Relaxed structures from a DFT study of interstitial Fe in Te (P3121)

They can include metastable forms and reference structures, such as a clean host or a free molecule. Learned potentials proposed many of the starting structures, and made any amorphous part.

A periodic cell (FeTe54, charge -1, atomic moments summing to 1.4 μB), relaxed in r2SCAN+rVV10 with forces of up to 0.13 eV/Å left:
55
Lattice="-13.4167 0 0 -6.7084 -11.6192 0 -6.7084 3.8731 11.8911" pbc="T T T"
Te -18.525 -8.835 0.037
Te -9.583 -8.737 0.003
Te -7.304 -4.892 0.021
Te -0.625 -1.037 0.012
Te -14.092 -8.953 0.052
Te -16.109 -4.907 0.121
Te -9.594 -1.189 0.086
Te -12.325 -7.7 1.946
Te -16.72 -7.827 2.013
Te -7.799 -7.672 1.986
Te -9.928 -3.817 2.046
Te -5.439 -3.832 1.992
Te -7.757 -0.048 2.007
Te -3.288 0.044 1.954
Te -12.253 0.068 1.995
Te -14.321 -3.773 2.078
Te -18.454 -6.702 3.942
Te -14.062 -6.638 3.906
Te -9.554 -6.588 3.918
Te -11.72 -2.769 3.913
Te -9.536 0.989 3.932
Te -5.041 1.033 3.922
Te -7.162 -2.805 3.955
Te -16.155 -2.743 3.976
Te -13.99 1.103 3.952
Te -14.034 -8.712 5.926
Te -9.568 -8.744 5.934
Te -20.687 -4.944 5.924
Te -11.864 -4.907 5.905
Te -9.573 -1.159 5.907
Te -18.421 -1.145 5.885
Te -18.481 -8.773 5.965
Te -16.225 -4.856 5.979
Te -13.99 -1.012 5.979
Te -7.628 0.036 7.732
Te -21.212 -7.721 7.93
Te -16.693 -7.61 7.904
Te -12.256 -7.64 7.922
Te -18.849 -3.917 7.868
Te -10.078 -3.894 7.901
Te -16.689 0.003 7.894
Te -14.437 -3.792 7.96
Te -12.18 0.044 7.957
Te -20.941 -3.09 9.699
Te -18.556 1.022 9.83
Te -9.342 1.05 9.826
Te -22.975 -6.778 9.923
Te -18.471 -6.646 9.868
Te -14.014 -6.638 9.886
Te -11.758 -2.819 9.914
Te -16.288 -2.746 9.88
Te -13.97 1.069 9.892
Fe -20.881 -0.717 10.253
Te -18.752 -1.131 11.704
Te -11.78 2.855 11.883

A periodic cell (FeTe54, charge -1, atomic moments summing to 1.5 μB), relaxed in r2SCAN+rVV10 with forces of up to 0.22 eV/Å left:
55
Lattice="-13.4167 0 0 -6.7084 -11.6192 0 -6.7084 3.8731 11.8911" pbc="T T T"
Te -18.477 -8.786 0.038
Te -16.212 -4.927 0.028
Te -9.638 -1.177 0.04
Te -5.122 -1.117 0.013
Te -0.613 -1.024 0.012
Te -14.018 -8.952 0.133
Te -7.327 -4.959 0.062
Te -11.764 -4.871 0.148
Te -16.644 -7.726 2.019
Te -5.467 -3.869 2.017
Te -14.416 -3.841 2.007
Te -7.806 -0.122 2.027
Te -12.253 0.026 2.007
Te -3.348 -0.006 1.989
Te -7.76 -7.672 2.051
Te -9.892 -3.791 2.13
Te -12.101 -7.87 2.321
Te -18.423 -6.678 3.945
Te -16.215 -2.788 3.941
Te -14.005 1.076 3.946
Te -14.025 -6.635 4.019
Te -9.412 -6.615 4.032
Te -7.229 -2.86 3.986
Te -11.741 -2.806 3.995
Te -5.109 0.932 3.989
Te -9.512 1.004 3.976
Te -16.229 -4.909 5.945
Te -23.011 -8.833 5.98
Te -18.489 -8.806 5.957
Te -14.049 -8.735 6.01
Te -20.68 -5.014 5.98
Te -11.821 -4.954 5.997
Te -18.522 -1.188 5.976
Te -14.025 -1.058 5.957
Te -9.558 -1.08 6.005
Te -16.713 -7.743 7.939
Te -18.805 -3.937 7.906
Te -14.459 -3.787 7.915
Te -16.735 0.066 7.912
Te -7.736 0.052 7.946
Te -21.222 -7.777 7.98
Te -12.242 -7.626 7.958
Te -10.01 -3.872 7.964
Te -12.248 0.024 7.955
Te -18.503 1.16 9.777
Te -22.991 -6.769 9.923
Te -18.537 -6.752 9.878
Te -14.032 -6.623 9.886
Te -20.553 -2.994 9.903
Te -11.736 -2.814 9.916
Te -16.231 -2.67 9.853
Te -14.018 1.023 9.919
Te -9.503 1.046 9.899
Fe -18.714 -3.45 11.739
Te -16.44 -4.792 11.879

A periodic cell (FeTe54, charge +2, atomic moments summing to 3.6 μB), relaxed in r2SCAN+rVV10 with forces of up to 0.21 eV/Å left:
55
Lattice="-13.4167 0 0 -6.7084 -11.6192 0 -6.7084 3.8731 11.8911" pbc="T T T"
Te -14.047 -8.857 0.009
Te -18.471 -8.808 0.009
Te -9.601 -8.84 0.005
Te -11.806 -4.977 0.006
Te -9.554 -1.076 0.007
Te -14.339 -3.93 1.813
Te -5.601 -3.914 1.933
Te -3.299 0.094 1.889
Te -12.249 -7.764 1.983
Te -16.683 -7.743 1.992
Te -7.786 -7.722 1.969
Te -9.96 -3.902 1.981
Te -12.205 0.036 1.956
Te -7.79 -0.001 1.99
Te -16.282 -2.689 3.503
Te -14.018 1.199 3.803
Te -18.462 -6.696 3.933
Te -9.539 -6.673 3.942
Te -11.724 -2.894 3.92
Te -9.544 1.035 3.933
Te -5.01 1.067 3.894
Te -13.984 -6.746 3.955
Te -7.277 -2.862 3.952
Te -13.853 -0.908 5.813
Te -14.01 -8.854 5.944
Te -22.947 -8.788 5.927
Te -18.507 -8.817 5.944
Te -9.579 -1.1 5.944
Te -20.749 -4.981 5.952
Te -16.318 -4.996 6.008
Te -11.79 -4.949 5.967
Fe -16.004 -2.443 5.972
Te -18.356 -1.104 5.988
Te -16.734 -7.812 7.941
Te -12.21 -7.775 7.917
Te -21.179 -7.735 7.931
Te -9.98 -3.877 7.936
Te -7.821 -0.038 7.913
Te -18.982 -3.925 7.973
Te -14.594 -3.813 7.976
Te -16.655 0.039 8.008
Te -12.181 0.045 8.007
Te -22.95 -6.701 9.879
Te -18.482 -6.723 9.872
Te -13.965 -6.737 9.856
Te -20.743 -2.864 9.907
Te -11.742 -2.842 9.893
Te -18.503 1.037 9.903
Te -9.58 1.003 9.862
Te -13.993 1.075 9.899
Te -16.355 -2.795 9.959
Te -22.96 -1.145 11.866
Te -14.087 -1.097 11.859
Te -20.686 2.8 11.852
Te -11.818 2.771 11.858

A periodic cell (FeTe54, atomic moments summing to 2.1 μB), relaxed in r2SCAN+rVV10 with forces of up to 0.12 eV/Å left:
55
Lattice="-13.4167 0 0 -6.7084 -11.6192 0 -6.7084 3.8731 11.8911" pbc="T T T"
Te -14.075 -8.932 0.04
Te -9.572 -8.764 0.002
Te -5.095 -8.803 0.015
Te -7.322 -4.904 0.014
Te -16.092 -4.843 0.039
Te -0.598 -0.982 0.031
Te -9.567 -1.104 0.059
Te -16.71 -7.779 1.988
Te -12.3 -7.731 1.959
Te -7.783 -7.693 1.983
Te -10.012 -3.816 2.022
Te -5.511 -3.842 1.979
Te -7.751 -0.021 1.997
Te -3.306 0.047 1.968
Te -12.236 0.084 2.008
Te -14.341 -3.751 2.083
Te -18.457 -6.704 3.934
Te -14.048 -6.657 3.908
Te -9.549 -6.638 3.924
Te -11.745 -2.788 3.93
Te -5.069 1.055 3.923
Te -16.196 -2.77 3.971
Te -7.23 -2.827 3.956
Te -9.518 1.001 3.95
Te -14.006 1.117 3.952
Te -9.561 -8.751 5.942
Te -14.023 -8.71 5.924
Te -20.697 -4.964 5.928
Te -11.854 -4.933 5.923
Te -9.597 -1.155 5.907
Te -18.445 -1.117 5.911
Te -18.484 -8.777 5.956
Te -16.227 -4.894 5.963
Te -14.026 -1.012 5.971
Te -7.631 0.017 7.762
Te -21.191 -7.724 7.932
Te -16.684 -7.673 7.921
Te -12.249 -7.658 7.93
Te -18.838 -3.933 7.854
Te -10.06 -3.883 7.903
Te -14.442 -3.82 7.946
Te -16.697 -0.009 7.896
Te -12.237 0.033 7.939
Te -20.844 -3.056 9.738
Te -9.419 1.017 9.8
Te -22.957 -6.731 9.906
Te -18.465 -6.66 9.87
Te -14.01 -6.632 9.887
Te -16.255 -2.788 9.868
Te -11.754 -2.811 9.899
Te -18.543 0.996 9.854
Te -14.005 1.064 9.886
Fe -20.78 -0.629 10.304
Te -18.671 -1.146 11.766
Te -11.774 2.849 11.875

A periodic cell (FeTe54, charge -2), relaxed in r2SCAN+rVV10 with forces of up to 0.17 eV/Å left:
55
Lattice="-13.4167 0 0 -6.7084 -11.6192 0 -6.7084 3.8731 11.8911" pbc="T T T"
Te -9.666 -8.891 0.029
Te -13.989 -8.788 0.049
Te -5.077 -1.171 0
Te -9.492 -1.085 0.04
Te -11.754 -4.945 0.102
Te -5.636 -4.016 1.946
Te -14.338 -3.846 1.893
Te -12.188 0.006 1.91
Te -3.274 0.211 1.892
Te -16.738 -7.745 1.976
Te -12.18 -7.651 2.008
Te -7.838 -7.729 1.957
Te -9.956 -3.851 2.02
Te -7.69 0.002 2.014
Te -16.463 -2.666 3.447
Te -13.989 1.047 3.806
Te -18.59 -6.838 3.905
Te -9.588 -6.695 3.923
Te -14.061 -6.602 3.946
Te -9.482 1.012 3.944
Te -7.231 -2.919 3.986
Te -11.762 -2.743 3.986
Te -4.992 1.019 3.951
Te -14.033 -1.127 5.746
Te -16.393 -4.992 5.76
Fe -16.03 -2.509 5.79
Te -14.022 -8.771 5.935
Te -18.555 -8.971 5.969
Te -9.614 -8.89 5.954
Te -20.775 -5.063 5.986
Te -11.831 -4.868 5.965
Te -9.477 -1.08 5.977
Te -18.066 -1.233 6.136
Te -14.84 -3.614 7.745
Te -21.219 -7.754 7.924
Te -16.753 -7.834 7.916
Te -12.25 -7.694 7.912
Te -9.999 -3.849 7.941
Te -7.6 -0.015 7.901
Te -18.947 -4.036 7.993
Te -12.147 0.043 8.037
Te -16.572 0.218 8.14
Te -14.017 -6.694 9.849
Te -18.505 -6.794 9.876
Te -22.929 -6.704 9.898
Te -20.685 -2.867 9.899
Te -16.42 -2.783 9.905
Te -11.769 -2.793 9.866
Te -13.87 1.055 9.944
Te -9.399 1.074 9.852
Te -18.436 1.161 9.973
Te -14.173 -1.211 11.85
Te -22.873 -1.049 11.835
Te -7.34 2.754 11.843
Te -11.779 -4.938 11.858

A periodic cell (FeTe54, charge +1, atomic moments summing to 2.9 μB), relaxed in r2SCAN+rVV10 with forces of up to 0.14 eV/Å left:
55
Lattice="-13.4167 0 0 -6.7084 -11.6192 0 -6.7084 3.8731 11.8911" pbc="T T T"
Te -9.568 -8.785 0.005
Te -5.098 -8.795 0.006
Te -7.334 -4.915 0.003
Te -16.115 -4.847 0.049
Te -9.565 -1.076 0.05
Te -0.59 -0.958 0.026
Te -14.036 -9 0.075
Te -16.713 -7.756 1.981
Te -12.261 -7.724 1.952
Te -7.779 -7.7 1.984
Te -5.546 -3.85 1.976
Te -10.01 -3.805 2.035
Te -7.751 -0.017 2.013
Te -3.29 0.035 1.969
Te -12.238 0.085 2.005
Te -14.414 -3.729 2.094
Te -18.458 -6.689 3.929
Te -9.542 -6.658 3.934
Te -14.024 -6.646 3.895
Te -11.775 -2.779 3.933
Te -7.262 -2.847 3.945
Te -9.533 1.024 3.946
Te -14.013 1.118 3.946
Te -5.058 1.07 3.916
Te -16.241 -2.741 3.976
Te -18.49 -8.782 5.941
Te -9.561 -8.758 5.945
Te -14.011 -8.706 5.899
Te -20.695 -4.983 5.915
Te -11.868 -4.926 5.929
Te -9.593 -1.128 5.9
Te -5.07 -1.054 5.926
Te -16.264 -4.882 5.965
Te -14.04 -0.997 5.966
Te -18.805 -3.958 7.819
Te -7.7 0.05 7.754
Te -21.184 -7.725 7.931
Te -16.682 -7.706 7.91
Te -12.239 -7.654 7.918
Te -10.072 -3.88 7.893
Te -14.459 -3.819 7.949
Te -16.702 0.01 7.907
Te -12.257 0.036 7.934
Te -20.773 -3.212 9.761
Te -9.415 1.075 9.81
Te -22.951 -6.728 9.904
Te -18.444 -6.715 9.872
Te -14.003 -6.633 9.876
Te -16.25 -2.809 9.872
Te -11.759 -2.814 9.886
Te -18.487 1.077 9.863
Te -14.011 1.069 9.884
Fe -20.748 -0.74 10.307
Te -18.579 -1.082 11.833
Te -11.769 2.823 11.883

A periodic cell (FeTe54, charge +1, atomic moments summing to 2.8 μB), relaxed in r2SCAN+rVV10 with forces of up to 0.10 eV/Å left:
55
Lattice="-13.4167 0 0 -6.7084 -11.6192 0 -6.7084 3.8731 11.8911" pbc="T T T"
Te -18.467 -8.796 0.008
Te -14.039 -8.838 0.016
Te -11.796 -4.947 0.043
Te -9.54 -1.051 0.029
Te -14.286 -3.894 1.802
Te -5.628 -3.954 1.92
Te -3.285 0.151 1.881
Te -16.683 -7.746 1.991
Te -12.235 -7.737 1.992
Te -7.815 -7.709 1.96
Te -9.956 -3.87 2.021
Te -12.2 0.019 1.96
Te -7.763 0.01 2.011
Te -16.348 -2.699 3.362
Te -14.008 1.106 3.839
Te -18.482 -6.759 3.938
Te -9.548 -6.681 3.942
Te -11.732 -2.835 3.948
Te -4.979 1.048 3.909
Te -13.982 -6.716 3.954
Te -7.256 -2.883 3.96
Te -9.527 1.033 3.952
Fe -16.051 -2.566 5.78
Te -13.97 -0.981 5.841
Te -22.965 -8.811 5.941
Te -14.002 -8.832 5.948
Te -18.519 -8.889 5.977
Te -16.389 -5.069 5.961
Te -20.763 -5.007 5.952
Te -11.798 -4.912 5.975
Te -18.251 -1.137 6.035
Te -9.548 -1.083 5.964
Te -21.192 -7.738 7.935
Te -12.212 -7.745 7.926
Te -9.979 -3.855 7.944
Te -14.686 -3.768 7.895
Te -7.745 -0.019 7.921
Te -16.734 -7.85 7.959
Te -18.972 -3.954 7.967
Te -12.183 0.052 8.032
Te -16.644 0.087 8.079
Te -22.943 -6.685 9.892
Te -18.483 -6.743 9.876
Te -13.976 -6.717 9.861
Te -20.721 -2.861 9.901
Te -16.398 -2.765 9.911
Te -11.747 -2.822 9.888
Te -9.493 1.023 9.867
Te -18.478 1.104 9.928
Te -13.963 1.074 9.909
Te -22.903 -1.121 11.843
Te -7.303 2.799 11.849
Te -16.324 -4.945 11.88
Te -14.138 -1.122 11.855
Te -11.814 2.767 11.868

A periodic cell (FeTe54, atomic moments summing to 2.1 μB), relaxed in r2SCAN+rVV10 with forces of up to 0.19 eV/Å left:
55
Lattice="-13.4167 0 0 -6.7084 -11.6192 0 -6.7084 3.8731 11.8911" pbc="T T T"
Te -18.379 -8.858 0.046
Te -9.537 -8.817 0.034
Te -16.258 -4.976 0.012
Te -11.821 -4.974 0.02
Te -7.315 -4.926 0.019
Te -14.049 -1.127 0.043
Te -5.092 -1.03 0.049
Fe -15.959 -10.041 0.344
Te -16.582 -7.807 1.991
Te -12.189 -7.685 2.035
Te -7.753 -7.75 2.013
Te -14.492 -3.897 2.005
Te -10.041 -3.895 1.984
Te -5.533 -3.868 2.003
Te -12.267 -0.056 2.042
Te -3.273 0.012 2.024
Te -7.91 0.135 2.099
Te -11.785 -2.842 3.935
Te -7.294 -2.829 3.93
Te -18.462 -6.72 4
Te -13.992 -6.693 3.958
Te -9.517 -6.698 3.951
Te -16.239 -2.857 3.963
Te -14.024 1.01 3.985
Te -5 1.076 3.973
Te -9.68 1.13 4.079
Te -11.791 -4.954 5.949
Te -7.315 -4.928 5.943
Te -22.933 -8.804 5.969
Te -18.522 -8.796 5.976
Te -14.061 -8.846 5.956
Te -16.264 -4.991 5.974
Te -14.046 -1.09 5.991
Te -18.485 -1.049 5.959
Te -9.623 -1.045 5.992
Te -16.653 -7.756 7.945
Te -12.292 -7.788 7.923
Te -21.116 -7.719 7.918
Te -18.927 -3.825 7.902
Te -9.995 -3.778 7.879
Te -12.243 0.025 7.948
Te -14.482 -3.879 7.954
Te -16.729 0.012 7.961
Te -7.803 0.051 7.951
Te -23.058 -6.598 9.718
Te -20.694 -2.702 9.794
Te -18.411 -6.72 9.895
Te -13.994 -6.75 9.918
Te -16.235 -2.844 9.901
Te -11.724 -2.808 9.852
Te -18.52 1.012 9.896
Te -13.992 1.056 9.903
Te -9.55 1.064 9.917
Te -20.557 -4.889 11.777
Te -16.277 2.89 11.862

A periodic cell (FeTe117, charge +2, atomic moments summing to 3.6 μB), relaxed in r2SCAN+rVV10:
118
Lattice="11.1806 11.6192 5.9455 -11.1806 11.6192 -5.9455 -6.7084 11.6192 11.8911" pbc="T T T"
Te -10.063 11.657 -3.919
Te -5.065 8.752 -1.973
Te -9.565 16.527 -1.916
Te -5.059 16.545 -1.939
Te -7.422 12.694 -1.837
Te -5.062 6.713 0.017
Te -0.573 6.716 -0.009
Te -2.832 10.59 0.002
Te -5.074 14.476 0.032
Te -0.608 14.466 0.006
Te -11.751 18.334 -0.014
Te -7.304 18.344 0.007
Te -2.833 18.37 0.009
Te -0.601 22.23 -0.002
Te -7.332 10.588 0.055
Te -9.566 14.482 0.052
Te -1.102 3.893 2.012
Te 3.49 3.94 2.014
Te 1.22 7.738 1.965
Te -3.272 7.762 1.988
Te -5.525 11.639 2.001
Te -1.03 11.628 1.966
Te 3.441 11.63 1.976
Te -12.261 15.516 2.002
Te -7.758 15.517 2.019
Te -3.277 15.521 1.989
Te 1.181 15.518 1.977
Te -14.44 19.384 1.981
Te -9.958 19.366 1.977
Te -5.52 19.387 1.989
Te -1.048 19.405 1.987
Te 3.421 19.383 1.989
Te -3.288 23.247 1.981
Te -0.563 8.777 3.939
Te -2.808 12.665 3.942
Te 1.652 12.664 3.947
Te -0.606 16.575 3.945
Te -2.842 20.435 3.949
Te -2.866 4.94 3.983
Te -5.055 8.798 3.965
Te 3.892 8.777 3.959
Te -7.318 12.666 3.973
Te 6.12 12.667 3.959
Te -9.552 16.538 3.988
Te 3.866 16.535 3.967
Te -5.074 16.551 3.957
Te -11.743 20.391 3.952
Te -7.306 20.413 3.974
Te 1.639 20.43 3.963
Te -5.074 24.281 3.963
Te -0.658 24.302 3.996
Te -2.764 10.6 5.902
Te 1.661 10.586 5.928
Te 6.127 10.593 5.929
Te -5.093 14.465 5.914
Te -0.577 14.503 5.91
Te 3.869 14.471 5.941
Te 8.344 14.471 5.948
Te -11.775 18.357 5.946
Te -2.853 18.355 5.931
Te 1.637 18.364 5.934
Te -9.552 22.244 5.95
Te -5.076 22.225 5.946
Te -14.055 22.279 5.942
Te -7.295 26.113 5.949
Te -9.547 14.47 5.959
Te -7.315 18.354 5.95
Te -0.614 22.23 5.959
Te -2.867 26.112 5.964
Fe -13.793 24.898 6.226
Te -0.866 11.602 7.784
Te -5.571 11.612 7.881
Te 3.479 11.607 7.911
Te -7.758 15.511 7.929
Te -3.286 15.545 7.868
Te 5.653 15.518 7.915
Te 1.197 15.561 7.879
Te -9.985 19.382 7.93
Te -5.528 19.396 7.928
Te -1.064 19.392 7.915
Te 3.422 19.386 7.924
Te -7.764 23.26 7.933
Te -3.295 23.267 7.93
Te 1.165 23.266 7.943
Te -5.524 27.133 7.936
Te -12.345 23.369 8.009
Te -9.901 27.204 8.031
Te -2.815 12.74 9.61
Te -0.587 16.695 9.8
Te 1.696 12.642 9.874
Te -7.284 12.674 9.903
Te -9.533 16.531 9.909
Te 3.88 16.546 9.908
Te -5.028 16.598 9.858
Te -7.304 20.41 9.917
Te 1.631 20.426 9.897
Te -2.839 20.453 9.911
Te -9.529 24.282 9.933
Te -5.071 24.287 9.916
Te -0.614 24.306 9.924
Te -7.328 28.161 9.921
Te -2.853 28.171 9.933
Te -5.044 32.038 9.91
Te -0.347 14.606 11.772
Te -4.994 14.508 11.899
Te -2.791 18.38 11.873
Te 1.66 18.38 11.886
Te 6.132 18.354 11.891
Te -5.058 22.222 11.888
Te -0.596 22.236 11.893
Te 3.834 22.192 11.868
Te -2.84 26.105 11.902
Te -5.069 29.983 11.892
Te -1.015 19.392 13.868
Te 3.439 19.399 13.867
Te 1.191 23.254 13.877
Te -1.05 27.137 13.877
Te 1.655 20.423 15.856

A periodic cell (FeTe117, atomic moments summing to 2.1 μB), relaxed in r2SCAN+rVV10:
118
Lattice="11.1806 11.6192 5.9455 -11.1806 11.6192 -5.9455 -6.7084 11.6192 11.8911" pbc="T T T"
Te -9.942 11.704 -3.85
Te -5.093 8.815 -1.989
Te -9.529 16.512 -1.986
Te -5.079 16.524 -2
Te -7.282 12.658 -1.95
Te -5.094 6.727 -0.02
Te -0.592 6.709 -0.008
Te -7.331 10.575 0.023
Te -2.841 10.585 0.004
Te -0.636 14.395 -0.003
Te -9.552 14.461 0.016
Te -5.083 14.466 -0.005
Te -11.72 18.285 -0.014
Te -7.297 18.34 -0.013
Te -2.854 18.303 -0.007
Te -0.407 22.142 0.045
Te -14.37 19.291 1.844
Te -1.036 3.863 1.978
Te 3.426 3.859 1.968
Te -3.294 7.736 1.951
Te 1.203 7.727 1.971
Te -5.544 11.62 1.98
Te -1.063 11.612 1.99
Te 3.411 11.628 1.986
Te 1.146 15.379 2.028
Te -12.243 15.49 1.997
Te -7.772 15.511 1.99
Te -3.304 15.509 1.976
Te -1.101 19.322 2.012
Te -9.974 19.351 1.976
Te -5.532 19.401 1.967
Te 3.235 19.429 1.968
Te -3.31 23.231 1.996
Te -2.831 4.897 3.947
Te -5.082 8.756 3.929
Te 3.876 8.784 3.948
Te -7.346 12.681 3.928
Te -5.091 16.59 3.921
Te -11.794 20.4 3.94
Te -0.576 8.748 3.955
Te 1.618 12.648 3.97
Te -2.865 12.663 3.95
Te 6.118 12.651 3.958
Te -0.627 16.488 3.967
Te 3.86 16.509 3.971
Te -9.568 16.55 3.968
Te -7.323 20.425 3.958
Te -2.876 20.392 3.977
Te 1.513 20.445 4.035
Te -5.079 24.291 3.964
Te -0.612 24.334 4.015
Te -13.99 22.232 5.837
Te -7.344 10.62 5.897
Te -2.846 10.568 5.901
Te 1.643 10.569 5.944
Te 6.117 10.584 5.943
Te -0.633 14.417 5.944
Te 8.354 14.449 5.946
Te -9.556 14.479 5.947
Te -5.12 14.5 5.911
Te -2.873 18.324 5.95
Te 1.575 18.322 5.946
Te -11.817 18.368 5.95
Te -7.321 18.352 5.94
Te -7.305 26.059 5.939
Te 3.861 14.455 5.955
Te -9.562 22.217 5.957
Te -5.082 22.22 5.952
Te -0.637 22.234 5.977
Te -2.848 26.09 5.958
Te -5.553 11.79 7.818
Te -1.072 11.606 7.876
Te 3.409 11.63 7.919
Te -7.778 15.523 7.93
Te -3.321 15.509 7.897
Te 1.145 15.47 7.916
Te 5.646 15.497 7.923
Te 3.372 19.347 7.918
Te -10.026 19.386 7.929
Te -5.538 19.381 7.923
Te -1.084 19.358 7.931
Te -7.749 23.24 7.932
Te -3.3 23.249 7.944
Te 1.157 23.251 7.948
Te -10.025 27.088 7.899
Te -5.525 27.099 7.926
Te -12.167 23.261 8.057
Te -5.184 32.146 9.426
Te -2.878 12.692 9.798
Te -7.279 12.673 9.883
Te 1.617 12.651 9.905
Te -9.559 16.533 9.92
Te -5.088 16.536 9.898
Te -0.664 16.463 9.888
Te 3.848 16.509 9.901
Te -7.313 20.405 9.911
Te -2.854 20.395 9.914
Te 1.595 20.374 9.908
Te -9.503 24.294 9.932
Te -5.089 24.273 9.926
Te -0.623 24.283 9.934
Te -7.328 28.106 9.908
Te -2.861 28.169 9.913
Te 1.541 18.253 11.839
Te 6.127 18.29 11.821
Fe -4.922 32.347 11.832
Te -0.638 14.393 11.886
Te -5.066 14.453 11.869
Te -2.845 18.32 11.889
Te -5.077 22.204 11.902
Te -0.606 22.206 11.904
Te -2.855 26.097 11.895
Te -5.183 29.825 11.922
Te 3.336 19.302 13.792
Te -1.049 19.352 13.861
Te 1.19 23.243 13.873
Te -1.069 27.126 13.875
Te 1.662 20.368 15.845

A periodic cell (FeTe117, charge -1, atomic moments summing to 1.4 μB), relaxed in r2SCAN+rVV10:
118
Lattice="11.1806 11.6192 5.9455 -11.1806 11.6192 -5.9455 -6.7084 11.6192 11.8911" pbc="T T T"
Te -9.967 11.586 -3.949
Te -5.039 8.732 -1.96
Te -7.254 12.638 -1.993
Te -9.528 16.512 -1.979
Te -5.081 16.556 -1.977
Te -5.062 6.656 0.015
Te -7.258 10.59 -0.003
Te -0.599 14.44 0.001
Te -9.524 14.451 0.007
Te -5.073 14.484 -0.003
Te -11.79 18.275 -0.005
Te -2.805 18.3 -0.004
Te -7.313 18.352 -0.024
Te -0.563 22.16 0.014
Te -0.623 6.546 0.076
Te -2.7 10.586 0.144
Te -1.057 3.806 2.007
Te 3.431 3.854 1.988
Te -3.282 7.633 2.02
Te 1.136 7.73 1.969
Te -5.511 11.635 1.993
Te 3.472 11.581 2.034
Te -12.243 15.435 2.004
Te -7.734 15.48 1.979
Te -3.272 15.467 1.979
Te 1.194 15.476 1.993
Te -14.452 19.318 1.986
Te -10.004 19.313 1.967
Te -5.515 19.332 1.956
Te -1.003 19.316 1.966
Te 3.451 19.321 1.984
Te -3.23 23.19 1.987
Te -0.938 11.644 2.126
Te 3.87 8.848 3.937
Te -11.809 20.335 3.945
Te -7.302 20.348 3.946
Te -2.841 4.866 3.978
Te -5.049 8.748 3.969
Te -0.612 8.752 3.981
Te -7.3 12.649 3.975
Te -2.8 12.644 4.032
Te 1.731 12.636 3.977
Te 6.199 12.654 4.003
Te -9.555 16.48 3.955
Te -5.051 16.508 3.964
Te -0.58 16.511 3.982
Te 3.885 16.486 3.974
Te -2.793 20.372 3.96
Te 1.666 20.372 3.968
Te -5.025 24.217 3.959
Te -0.577 24.251 3.971
Te -7.29 10.568 5.949
Te -9.543 14.42 5.942
Te 8.335 14.361 5.95
Te -11.868 18.244 5.884
Te -7.298 18.259 5.895
Te -9.56 22.105 5.904
Te -4.963 22.1 5.893
Te -7.283 26.132 5.918
Te -2.823 10.558 5.984
Te 1.665 10.559 5.958
Te 6.152 10.565 5.953
Te -5.07 14.449 5.955
Te -0.582 14.446 5.97
Te 3.884 14.417 5.955
Te -2.777 18.313 5.957
Te 1.67 18.315 5.953
Te -13.978 22.179 5.965
Te -0.566 22.175 5.957
Te -2.823 26.021 5.955
Te -7.635 23.231 7.737
Te -5.457 19.234 7.829
Te -5.503 11.589 7.937
Te 3.439 11.579 7.944
Te -7.758 15.448 7.928
Te -3.281 15.463 7.94
Te 1.195 15.478 7.947
Te 5.669 15.457 7.939
Te -10.066 19.258 7.879
Te -1.038 19.366 7.946
Te 3.441 19.372 7.929
Te -12.164 23.202 7.933
Te -3.262 23.157 7.898
Te 1.192 23.231 7.938
Te -5.499 27.128 7.918
Te -10.002 27.172 7.92
Te -1.036 11.596 7.952
Te -7.523 20.086 9.733
Te -5.157 24.209 9.849
Te -7.286 12.614 9.923
Te -2.823 12.625 9.934
Te 1.641 12.592 9.917
Te -9.557 16.444 9.918
Te -5.076 16.492 9.917
Te -0.604 16.529 9.91
Te 3.888 16.558 9.892
Te -2.908 20.385 9.914
Te 1.647 20.393 9.918
Te -9.39 24.228 9.871
Te -0.61 24.238 9.925
Te -2.875 28.011 9.933
Te -7.297 28.136 9.912
Te -5.045 31.97 9.919
Fe -7.51 22.465 10.243
Te -5.352 22.099 11.705
Te -5.061 14.421 11.904
Te -0.578 14.473 11.901
Te -2.856 18.326 11.894
Te 1.638 18.314 11.895
Te 6.116 18.306 11.894
Te -0.612 22.183 11.919
Te -5.046 29.9 11.901
Te -2.862 25.935 11.953
Te 3.44 19.344 13.869
Te -1.074 19.379 13.866
Te 1.216 23.214 13.889
Te -1.055 27.051 13.885
Te 1.663 20.373 15.856
